Compound	Symmetry	System	Method	Mean atomic volume [A^3/atom]	measured
hexagonal ordered Si0.5Sn0.5	P63mc	+2.25% biaxial strain in the (0001) plane	PBEsol	27.8	-
tetragonal AlTa2Ti	P4/mmm	-	PBE	17.2	-
rhombohedral ordered AlP0.25As0.75	R3m	-	r2SCAN	22.2	-
bct In	-	-	PBEsol	25.6	volume 26.02 Å³/atom (diffraction)